Calculations on AuRh₂Ti (P4/mmm) with r2SCAN yield an imaginary part of the interband dielectric function at 3 eV of 26 and an imaginary part of the interband dielectric function at 5 eV of 5.5.

With r2SCAN+U+rVV10, we obtain for Cl₆MoNa₃ (P3̄1c) a bulk/shear modulus ratio of 2.59, a longitudinal sound velocity of 3.74 km/s, a transverse wave speed cT of 1.89 km/s, a Debye sound velocity vD of 2.12 km/s, a TD of 218 K and a minimal lattice thermal conductivity (k_min) of 0.50 W m⁻¹ K⁻¹.

Calculations on LiO₃Os (R3̄c) with r2SCAN yield a mean Bader charge on lithium atoms of 0.91 e, a mean Bader charge on osmium atoms of 2.39 e and a mean Bader charge on oxygen atoms of -1.10 e.

Calculations on NaSbTeO6 (P-31c) with HSE06 yield a calculated smallest direct band-gap energy Eg,dir of 4.64 eV, a bandgap calculated with spin–orbit coupling (SOC) of 4.42 eV and a calculated Eg^dir (with SOC) of 4.64 eV.

With r2SCAN, we obtain for GaNbPd (I4mm) a shortest Pd–Ga distance of 2.61 Å and a shortest Nb–Ga distance of 2.78 Å.

With r2SCAN, we obtain for RhSn₄ (I4₁/acd) a mean Bader charge on rhodium atoms of -0.95 e and a mean Bader charge on tin atoms of 0.24 e.

With r2SCAN, we obtain for DyKO₈Se₂ (P3̄) an average volume per atom of 16.9 Å³/atom. As measured, DyKO8Se2 (Pna21) has a volume of 14.55 Å³/atom (diffraction).

With r2SCAN, we obtain for CuS₇SiSm₃ (P6₃) an effective mass of electrons of 0.83 m_0.